r²SCAN+rVV10 gives Eu3GaO (Pm-3m) (+3% uniaxial strain along [111]) a net magnetization of 4.23 Bohr magnetons per atom.

GFN1-xTB (tight binding) predicts that CSi5N8 (R-3m) has a C11 of 416.5 GPa, a C12 of 249.1 GPa, a C13 of 123.0 GPa, a C33 of 566.7 GPa and a C44 of -404.9 GPa.

mBJ gives anti-CdCl2-type cesium oxide (R-3m, #166) (P = 1.5 GPa) a computed smallest valence-to-conduction band gap at the same k-point of 3.458 eV. In experiments on Cs2O (R-3m) at ambient pressure, the smallest direct gap is 2.2 eV (powder, 4.2 K, optical absorption).

PET-MAD-S 1.6 (machine-learned potential) predicts that NbC (Fm-3m) (on the lattice of HfC) has a polycrystalline P-wave velocity of 7.779 km s⁻¹, a shear sound speed (polycrystalline) of 4.462 km s⁻¹ and a θ_D^el of 635.8 K. When unstrained NbC (Fm-3m) is measured, the Debye temperature is 761 K (calorimetric, per gram-atom of alloy, low-temperature heat capacity).

LDA predicts that Ge9Si (R3m, #160) (-2% uniaxial deformation along [11-20]) has a strain energy of 3.858 meV per atom and an axial stress under uniaxial loading (tensile positive) of -2.844 GPa.

rev-vdW-DF2 predicts that anatase hafnium oxide (remark: without LO-TO splitting) has a highest Γ-point phonon frequency of 649 cm⁻¹. In experiments on HfO2 (P21/c), the highest zone-centre phonon is 773 cm⁻¹ (Raman scattering).

SevenNet-l3i5 (machine-learned potential) predicts that Ta3WN4 (Imm2, #44) ((010) biaxial strain, ε = +2%) has a strain energy of 18.63 meV per atom and an average in-plane stress (σ_xx + σ_yy)/2 (tensile > 0) of 13.41 GPa.

LDA gives InAg3Se2 (Pmmm, #47) (lattice parameters set to InNa3Se2 values) a mean nearest-neighbour (NN) spacing of 2.700 Å and a mean distance between the Ag site and its first-shell neighbors of 2.830 Å.

MACE-MPA-0 (machine-learned potential) gives Co2HgCd (Fm-3m) (remark: not the ground state) a formation enthalpy of 0.45 eV per atom.

rev-vdW-DF2 predicts that GeBi2Sb2Se7 (P3m1, #156) has a cell volume per atom of 27.0 A^3/atom.

LDA predicts that ferroelectric LiNbO3 (R3c) (+3% biaxial strain in the (0001) plane) (remark: without LO-TO splitting) has a highest Γ-point phonon frequency of 880 cm⁻¹. As measured, unstrained LiNbO3 (R-3) has a highest zone-centre phonon of 738 cm⁻¹ (powder, Raman scattering).

r²SCAN gives Sr2LaTaAs4 (C2/m, #12) (-0.5% uniaxial deformation along [010]) a density of states within about 0.2 eV of the Fermi energy of 0.151 states/eV per atom.

rigid-ion Morse (force field) gives CoZnO2 (Cm, #8) ((001) biaxial strain, ε = -2%) a strain energy of 4.880 meV per atom and an average in-plane stress (σ_xx + σ_yy)/2 (tensile > 0) of -3.376 GPa.

HSE06 predicts that Cs2NaScBr6 (Fm-3m, #225) (lattice parameters set to Cs2NaScI6 values) has a computed band gap of 4.63 eV.

MACE-MPA-0 (machine-learned potential) gives Li5TiNAs2 (P4/mmm) a formation enthalpy of -0.68 eV per atom.

Stillinger-Weber (force field) predicts that CdZn2S3 (P3m1, #156) (-1.2% uniaxial deformation along [1-100]) has a cell volume per atom of 21.2 A^3/atom.

PET-MAD-S 1.6 (machine-learned potential) predicts that HfWO4 (P4/mmm, #123) ((110) biaxial strain, ε = +1%) has a strain energy of 4.003 meV per atom and an average in-plane stress (σ_xx + σ_yy)/2 (tensile > 0) of 6.193 GPa.

AM05 gives a nanosheet of germanium selenide a lowest q = 0 optical phonon frequency ν_opt (minus sign if imaginary) of 71.64 cm⁻¹.

PBEsol gives In5AlP4As2 (Cm, #8) (remark: doubtful) a static ε_r of 14.5.

rVV10 predicts that GeSb2Se2Te2 (R3m, #160) has a unit cell dimension a of 4.223 Å, a c lattice constant of 40.73 Å, a ρ of 5.774 g/cm3 and a mean nearest-neighbour (NN) spacing of 2.935 Å.

r²SCAN predicts that Ga4As3Bi (Pmm2) (-0.75% biaxial strain in the (001) plane) has a density of states within about 0.2 eV of the Fermi energy of 0.007 states/eV per atom, a strain energy of 1.018 meV per atom and an average in-plane stress (σ_xx + σ_yy)/2 (tensile > 0) of -0.821 GPa.

PBEsol predicts that spinel MnRh2O4 has a computed band gap of 0.59 eV.

PBE predicts that CrTaN2 (P4/mmm, #123) (antiferromagnetic order between adjacent (001) planes) has a unit cell dimension a of 3.065 Å, a c lattice constant of 4.257 Å, a ρ of 10.84 g/cm3 and a mean nearest-neighbour (NN) spacing of 2.128 Å.

r²SCAN gives Ti3N2O3 (Cm, #8) ((010) biaxial strain, ε = -1%) a unit cell dimension a of 9.608 Å, a cell length b of 3.861 Å, a c lattice constant of 9.746 Å, a ρ of 4.035 g/cm3, a mean nearest-neighbour (NN) spacing of 1.930 Å and a minimum first-shell distance around N of 1.961 Å.